First-principles data

hexagonal HfZrSiP in No. 187 was studied in PET-MAD-S 1.6 (machine-learned potential), where its elastic constant C44 equals 121.7 GPa, its Poisson's ratio (Hill average) equals 0.267, its longitudinal speed of sound in a polycrystal equals 5.574 km/s, its transverse speed of sound in a polycrystal equals 3.145 km/s and its elastic Debye temperature equals 390.6 K.
Within SevenNet-l3i5 (machine-learned potential), tetragonal FePt6Cd in No. 123 is found to have an elastic constant C44 of 93.49 GPa, a Poisson's ratio (Hill average) of 0.361, a longitudinal speed of sound in a polycrystal of 4.425 km/s, a transverse speed of sound in a polycrystal of 2.066 km/s and an elastic Debye temperature of 276.9 K.
Within rev-vdW-DF2, rhombohedral tin diselenide in No. 166 is found to have an elastic constant C44 of 6.12 GPa and a Poisson's ratio (Hill average) of 0.269.
Within MACE-MPA-0+D3(BJ) (machine-learned potential), rhombohedral Mg4Zn3O7 in No. 166 is found to have an elastic constant C44 of 74.48 GPa, a Poisson's ratio (Hill average) of 0.276, a longitudinal speed of sound in a polycrystal of 7.596 km/s, a transverse speed of sound in a polycrystal of 4.226 km/s and an elastic Debye temperature of 658.9 K.
Within DFT (r2SCAN), LiTaOsSn in F-43m is found to have an elastic constant C44 of 112.8 GPa, a Poisson's ratio (Hill average) of 0.298, a longitudinal speed of sound in a polycrystal of 4.814 km/s, a transverse speed of sound in a polycrystal of 2.583 km/s and an elastic Debye temperature of 342.3 K.
Within PET-OMat-S (machine-learned potential), hexagonal ZrCu2Sn in No. 194 is found to have an elastic constant C44 of 54.49 GPa, a Poisson's ratio (Hill average) of 0.341, a longitudinal speed of sound in a polycrystal of 4.562 km/s, a transverse speed of sound in a polycrystal of 2.243 km/s and an elastic Debye temperature of 290.8 K.
Within DFT (PBEsol), Fe4PtPd in F-43m is found to have an elastic constant C44 of 114.1 GPa, a largest spin moment on one atom of 2.262 μB, a magnetocrystalline anisotropy (positive for an easy axis) of 0.000 meV/atom, a magnetocrystalline anisotropy per volume (positive for an easy axis) of 0.000 MJ/m³, an orbital moment of the most magnetic element of 0.035 μB and a Poisson's ratio (Hill average) of 0.298.
Within MACE-MPA-0 (machine-learned potential), rhombohedral Mg2Cd3S2Te3 in No. 160 is found to have an elastic constant C44 of 10.46 GPa, a Poisson's ratio (Hill average) of 0.347, a longitudinal speed of sound in a polycrystal of 3.582 km/s, a transverse speed of sound in a polycrystal of 1.732 km/s and an elastic Debye temperature of 183.7 K.
LiMgBN2 in I-4m2 was studied in PET-OMAD-S (machine-learned potential), where its elastic constant C44 equals 7.59 GPa, its Poisson's ratio (Hill average) equals 0.379, its longitudinal speed of sound in a polycrystal equals 7.668 km/s, its transverse speed of sound in a polycrystal equals 3.388 km/s and its elastic Debye temperature equals 488.5 K.
Within PET-OMAD-S (machine-learned potential), tetragonal PtPdAgGa in No. 99 is found to have an elastic constant C44 of 69.10 GPa, a Poisson's ratio (Hill average) of 0.347, a longitudinal speed of sound in a polycrystal of 4.197 km/s, a transverse speed of sound in a polycrystal of 2.031 km/s and an elastic Debye temperature of 275.8 K.
tetragonal Zn4MnSe4Te in No. 82 was studied in hybrid DFT (HSE06), where its elastic constant C44 equals 33.24 GPa, its largest spin moment on one atom equals 4.557 μB, its Poisson's ratio (Hill average) equals 0.310, its longitudinal speed of sound in a polycrystal equals 4.189 km/s, its transverse speed of sound in a polycrystal equals 2.196 km/s and its elastic Debye temperature equals 250.7 K.
Within PET-OMat-S (machine-learned potential), rhombohedral Ta2Cr3Fe in No. 166 is found to have an elastic constant C44 of 70.55 GPa, a Poisson's ratio (Hill average) of 0.361, a longitudinal speed of sound in a polycrystal of 5.226 km/s, a transverse speed of sound in a polycrystal of 2.439 km/s and an elastic Debye temperature of 342.6 K.
Within PET-OMat-S (machine-learned potential), tetragonal Mo2Cu3 in No. 129 is found to have an elastic constant C44 of 15.45 GPa, a Poisson's ratio (Hill average) of 0.439, a longitudinal speed of sound in a polycrystal of 4.668 km/s, a transverse speed of sound in a polycrystal of 1.541 km/s and an elastic Debye temperature of 219.7 K.
trigonal Sn4SiS4Se6 in No. 156 was studied in PET-OMat-S+D3(BJ) (machine-learned potential), where its elastic constant C44 equals 9.45 GPa and its Poisson's ratio (Hill average) equals 0.290.
rhombohedral Ag2TeBr6 in No. 148 was studied in MACE-MPA-0+D3(BJ) (machine-learned potential), where its elastic constant C44 equals 6.44 GPa and its Poisson's ratio (Hill average) equals 0.323.
Within Stillinger-Weber (force field), rhombohedral cadmium sulfide in No. 160 is found to have an elastic constant C44 of 39.02 GPa, a Poisson's ratio (Hill average) of 0.222, a longitudinal speed of sound in a polycrystal of 4.915 km/s, a transverse speed of sound in a polycrystal of 2.938 km/s and an elastic Debye temperature of 331.8 K. Experimentally, CdS (P63mc) has a Poisson's ratio of 0.364 (isotropic average of measured elastic constants) and a Debye temperature of 216 K (calorimetric, low-temperature limit, T = 0; Mn impurity present). Experimentally, CdS (hexagonal, class 6mm, P63mc) has a transverse speed of sound of 1800 m/s, or 1.8 km/s (piezoelectrically stiffened shear mode v4D). Experimentally, CdS (hexagonal, point group 6mm, P63mc) has a longitudinal speed of sound of 4500 m/s (single crystal, extensional mode).